DFT results

crystal & space group & system & functional & remark & result & expt. \\
\hline
diamond cubic Si & Fd-3m & (001) face, 6.8 Å film, hydrogen-capped & DFT-LDA & - & ionization potential (IP) 5.35 eV & - \\
PbCdTe2 & R-3m & Al substituting for Cd, 25% Al & DFT-LDA & - & near-Fermi-level density of states (DOS, window half-width ≈ 0.4 eV) 0.216 states/eV per atom & - \\
HfMoN2 & P-6m2 & (11-20) surface, 9.1 Å film & DFT (PBEsol) & - & vacuum work function 2.98 eV & - \\
B1 NbC & - & - & rev-vdW-DF2 & - & near-Fermi-level density of states (DOS, window half-width ≈ 0.4 eV) 0.371 states/eV per atom & - \\
TiHfSi₂ & Pmc2₁ & (010) face, 5.1 Å film & DFT (PBE) & - & surface energy per unit area 2.32 J/m² & - \\
Li₆GeMoO₈ & P2 & - & DFT (PBEsol) & - & ε∞ (isotropic average) 4.077; n_avg (long-wavelength limit, mean over directions) 2.019 & - \\
hexagonal graphite (C) & - & freestanding sheet, 1 layer & rSCAN & doubtful & vacuum work function 4.38 eV & C (graphene, P63/mmc): work function = 4.5 eV (monolayer, UPS) \\
Sn₂CuAu & P-3m1 & - & DFT (PBEsol) & - & near-Fermi-level density of states (DOS, window half-width ≈ 0.2 eV) 0.321 states/eV per atom; modulus of rigidity (Hill average) 31.99 GPa; VRH-averaged elastic modulus E 86.09 GPa; C11 122.4 GPa; C12 82.71 GPa; C13 63.65 GPa & - \\